Simulation summary

[RPBE] monoclinic ordered Hf0.25Zr0.25Ti0.5O2 (Pm), uniaxial strain ε = -2% along [001] (remark: doubtful): orientationally averaged effective hole mass (harmonic average) = 2.622 m_e
[DFT (PBEsol)] orthorhombic F4FeKNa (Fmm2): maximum local spin moment = 3.464 μB
[r2SCAN meta-GGA] wurtzite aluminum nitride (P63mc), +1.2% [0001]/[11-20] shear strain: average nearest-neighbour interatomic distance = 1.884 Å, minimum distance from Al to its nearest neighbors = 1.884 Å, longest Al–neighbour distance in the first coordination sphere = 1.899 Å
[r2SCAN meta-GGA] orthorhombic BaGe2MnO7 (Cmcm): theoretical E_CBM − E_VBM over the mesh k-points only (may exceed the true Eg, taken as 0 if below 0.1 eV) = 0.96 eV
[r2SCAN meta-GGA] Sc2AlN3 (Immm) (remark: doubtful: it includes the strain energy of another functional's geometry): formation energy per atom = -1.86 eV/atom
[DFT (PBE)] rhombohedral Au2NiSn3 (R-3c): theoretical bandgap energy = 0.00 eV
[DFT (PBE)] AlCdInSe4, sheet: theoretical bandgap energy = 0.41 eV
[r2SCAN meta-GGA] HfS6TaZr, sheet: work function = 5.30 eV
[PET-OMAD-S+D3(BJ) (machine-learned potential)] orthorhombic Al2As6In5N (Imm2): bulk modulus = 70 GPa
[CHGNet 0.3.0 (machine-learned potential)] rhombohedral Ba2BiO6Ta (R-3), biaxial ε∥ = -3%, (10-10) plane: strain-induced change in total energy = 10.70 meV/atom, average in-plane stress (tensile positive) = -3.937 GPa
[r2SCANh] half-Heusler TiPtGe (F-43m): theoretical bandgap energy = 1.64 eV
[DFT (PBE)] tetragonal sodium tetrathiostannate (P-421c), uniaxial strain ε = +2% along [110]: orientationally averaged effective hole mass (harmonic average) = 1.105 m_e, strain-induced change in total energy = 0.633 meV/atom, longitudinal stress in uniaxial tension (+) or compression (−) = 0.530 GPa
[DFT (PBE)] sulvanite copper tantalum telluride: theoretical direct gap Eg,dir = 1.598 eV
[DFT-LDA] HfTiW2Si4 (Pm): N(E) within ~0.2 eV of EF = 0.634 states/eV per atom
[r2SCAN meta-GGA] MgZn3O4 (Cc), -3% biaxial strain in the (001) plane: theoretical direct gap Eg,dir = 1.827 eV; vs experiment: MgZn3O4 (alloy, P63mc): band gap 3.83 eV (film, optical absorption)
[vdW-DF-C09] orthorhombic O2PbSn (Cmc21), biaxial ε∥ = +1.5%, (001) plane: theoretical direct gap Eg,dir = 1.351 eV